First-principles data

According to optB86b-vdW, BaBi2Sb (space group P3121) has a cell volume per atom of 32.4 A^3/atom. At the HSEsol level, Cd2SiTe4 (space group #111) shows a formation energy from the elements of -0.32 eV per atom. According to r2SCAN+rVV10, SrPbU2O8 (space group #166) has a bulk modulus of 153 GPa. At the r2SCAN+rVV10 level, SrYAgS3 (space group #12) shows a cell volume per atom of 23.3 A^3/atom. At the HSE06 level, RhAsS (space group #29) shows a calculated direct gap Eg^dir of 2.32 eV. According to PBEsol, at 300 K with vibrations, BaSnS2 (space group #14) has a vibrationally corrected PBEsol equilibrium volume at 300 K of 29.64 A^3/atom. In the lab, it shows a volume of 28.57 Å³/atom (diffraction). At the r²SCAN level, M'-LuTaO4 shows a mass per unit volume of 9.73 g/cm3. Experiment gives LuTaO4 (phase not stated) a density of 9.75 g/cm³. According to r²SCAN, MnGaB (space group Cmmm) has a largest atom-resolved magnetic moment of 2.42 μ_B and an absolute DOS spin polarization at EF of 15 %. According to r²SCAN, Si2OBr6 (space group #102) has a formation energy from the elements of -1.24 eV per atom. According to PBE, LaOsGe3 (space group I4mm) has a net magnetization of 0.00 μ_B/atom. According to an optimally tuned hybrid with spin-orbit coupling, PtI2 (space group R-3) has a calculated band gap of 2.13 eV. According to r2SCAN+U+rVV10, spinel Co2GeO4 has a formation energy from the elements of -1.58 eV per atom. According to r²SCAN, Ba3Sr6Pd (space group P-1) has a net magnetization of 0.03 μ_B/atom. At the r²SCAN level, Cs3Al7O12 (space group #160) shows a cell volume per atom of 14.4 A^3/atom. At the r2SCAN+U level, Li3Ni3OF7 (space group #160) shows a largest atom-resolved magnetic moment of 1.69 μ_B, a magnetization of 0.00 T and an energy gain of the FM state over the most stable alternative spin configuration of -1 meV per magnetic atom. According to r2SCAN+rVV10, PbC6ClF (space group P1) has a formation energy from the elements of -0.63 eV per atom.